[DFT (r2SCAN)] intermetallic RuFe (Cmmm): magnetization M = 2.00 Bohr magnetons per atom
[MACE-MPA-0 (machine-learned potential)] lead tin titanium oxide Pb2SnTiO6 (Pm): lowest optical phonon frequency at Γ (imaginary shown as negative) = -41.16 1/cm
[HSEsol] SrAl2HfO6 (Imm2), on the lattice of SrAl2TiO6: calculated E_g (direct) = 5.492 eV
[revTPSS] Na3SbS4 (I-43m): V/N = 23.0 Å3/atom; vs expt.: Na3SbS4 (P-421c): volume 23.39 Å³/atom (diffraction)
[PET-MAD-S 1.6 (machine-learned potential)] ordered Si0.5Ge0.5 (Pmma), +2.4% biaxial (100) strain at constant perpendicular cell length: strain energy = 13.61 meV per atom, mean in-plane normal stress in the tension-positive convention = 4.046 GPa
[DFT (PBEsol)] ordered Sn0.125Si0.875 (Pm): V/N = 21.6 Å3/atom
[DFT (PBEsol)] hexagonal diamond silicon: bulk modulus K = 94 GPa; vs expt.: Si (Fd-3m): bulk modulus 98 GPa (isothermal)
[DFT (r2SCAN)] Si2SeCTe5 (P3m1), under 4 GPa (remark: doubtful: the cell's symmetry or starting geometry may have kept it from a lower structure): N(E) within ~0.2 eV of E_F = 0.526 states/eV per atom
[SevenNet-0 (machine-learned potential)] AgIn5S8 (F-43m), -1% biaxial strain in the (001) plane: V/N = 23.7 Å3/atom
[PET-MAD-S 1.6 (machine-learned potential)] AgAlB4C4 (P2/m): bulk modulus K = 151 GPa
[DFT (PBE)] In6NP5 (C222): V/N = 24.4 Å3/atom
[DFT (PBE)] ordered In0.5Al0.5N (P3m1), +3% axial strain along [0001] at fixed cross-section (remark: doubtful): average electronic part of the relative permittivity = 7.413